First-principles data

Formula, Space group, Case, Functional, Remark, Result, lab value
Tl3NS3, R3m, -, LDA, -, mean atomic volume 22.0 Å3/atom, -
AlGaO3, R3c, "(11-20) surface, 9.8 Å film", PBEsol, -, computed bandgap 2.28 eV, "AlGaO3 (alloy, R-3c): band gap 6.45 eV (film, XPS energy-loss onset)"
reidite (ZrSiO4), I41/a, "Ta substituting for Zr, 1 in 4", PBE, -, total magnetization of the cell 0.999 Bohr magnetons, -
Ni2GeSi, Pmn21, "(010) slab, 5.3 Å film", PET-OMat-S (machine-learned potential), -, γ_surf 1.50 J m⁻², -
cadmium aluminum selenide (CdAl2Se4), Fd-3m, "neutral V(Cd), 28-atom cell", PBE, "doubtful: the moment doesn't fit the electron count, so bands are partly filled on this k-mesh", total magnetization of the cell 1.298 Bohr magnetons; maximum local spin moment 0.097 Bohr magnetons, -
Na4MoWO8, F-43m, -, LAK, -, mean atomic volume 13.2 Å3/atom, -
CeIr2Si2, I4/mmm, "(100) surface, 4.1 Å film", PBEsol, -, computed bandgap 0.00 eV, "bulk CeIr2Si2 (phase not stated): band gap 0 eV (a metal, no gap)"
tiemannite (mercuric selenide), -, -, PBE, doubtful, polycrystalline longitudinal sound velocity 2.778 km s⁻¹; transverse elastic wave velocity in the polycrystal 1.254 km s⁻¹; θD^el 134.5 K, "Debye temperature 151 K (zincblende, from elastic constants, low-temperature limit)"
purple plague (AuAl2), Fm-3m, "(111) slab, 6.9 Å film", r2SCAN, -, mean nearest-neighbour (NN) spacing 2.562 Å; slab thickness between the outermost nuclei 4.840 Å; minimum nearest-neighbour distance 2.547 Å, -
InGa2Al2Sb5, R3m, -, r2SCAN, doubtful: it includes the strain energy of another functional's geometry, enthalpy of formation -0.23 eV/atom, -
CuZn2GaSe4, R3m, under +1% of biaxial strain in the (0001) plane (on the ordered crystal's own axes), PBEsol, -, density of electronic states g(E) within roughly 0.4 eV on either side of the Fermi level 0.214 states/eV per atom, -
NaCl-type lithium hydride, -, "(110) slab, 11.4 Å film", HSE06, -, computed bandgap 4.12 eV, -
Mo2SeTe3, P3m1, "As(Se), 1 in 4", PBE+D3(BJ), -, computed energy of the lowest unoccupied state relative to the highest occupied state 0.000 eV, -
L12 Fe3Pd, -, "(111) slab, 4.3 Å film", PBE, -, workfunction 4.67 eV, -
Ge3C, R3m, "neutral V(C), 28-atom cell, Ge-rich", PBE, -, defect formation enthalpy ΔHf -0.78 eV, -
Mo3TaS6Se2, P3m1, "neutral Se(S) (site 1 of 6), 36-atom cell", GFN1-xTB (tight binding), doubtful: it relaxed to a cell whose proportions differ from the given one's by over 8%, density of electronic states g(E) within roughly 0.4 eV on either side of the Fermi level 0.218 states/eV per atom, -
L1₁-ordered PtCu, -, "neutral V(Cu), 32-atom cell", PBE, -, mean outward relaxation of the nearest neighbours around the defect -0.019 Å; largest displacement magnitude among host-lattice atoms 0.022 Å, -
WZrS3Se, P3m1, "neutral S(Se), 24-atom cell", r²SCAN+D3(BJ), -, density of electronic states g(E) within roughly 0.4 eV on either side of the Fermi level 0.183 states/eV per atom, -
AuCdSn2, P-3m1, "neutral H(i), 36-atom cell", PBEsol, -, largest displacement magnitude among host-lattice atoms 0.234 Å, -
TaNbO5, Pmn21, "(100) surface, 9.5 Å film", LDA, -, ionization energy 6.43 eV, -
NbV, -, "(010) film, about 14 Å thick ({110} on the underlying cubic axes), with Cr for the outermost V", PBE, -, workfunction 4.37 eV, -
Zn2SiGeN4, P21, -, r2SCAN, -, mean atomic volume 11.4 Å3/atom, -
GeSb2SeTe3, R3m, "sheet, 1 layer", LDA, doubtful, CBM depth below vacuum 5.12 eV, -
Co2HfSi2, I4/mmm, "(100) slab, 5.6 Å film", PBE, -, workfunction 4.54 eV, -
Hf2CN, C2/m, "(010) slab, 8.1 Å film", r2SCAN, doubtful: it includes the strain energy of another functional's geometry, γ_surf 3.42 J m⁻², -
GeSb2Se4, R3m, -, LDA, -, mean atomic volume 24.4 Å3/atom, -
C54 titanium disilicide, -, "(001) slab, 4.3 Å film", LDA, -, density of electronic states g(E) within roughly 0.2 eV on either side of the Fermi level 0.806 states/eV per atom, -
Cu, Fm-3m, "(110) surface, 19.3 Å film", PET-OMat-S (machine-learned potential), -, γ_surf 1.70 J m⁻², Cu (Fm-3m): mean surface energy 1.67 J/m² (near melting point)
Hf3Ge2, P4/mbm, -, r2SCAN, -, density of electronic states g(E) within roughly 0.4 eV on either side of the Fermi level 0.572 states/eV per atom, -
cubic titanium monocarbide, -, "(110) slab, 15.3 Å film", LDA, doubtful: it includes the strain energy of another functional's geometry, γ_surf 4.11 J m⁻², TiC (Fm-3m): mean surface energy 1.19 J/m² (polycrystal)
SrCo2P2, I4/mmm, "(101) surface, 7.1 Å film", PBEsol, -, computed bandgap 0.00 eV, -
ZrFe6Si5Ge, P-6m2, -, PBEsol, not the ground state, enthalpy of formation -0.55 eV/atom, -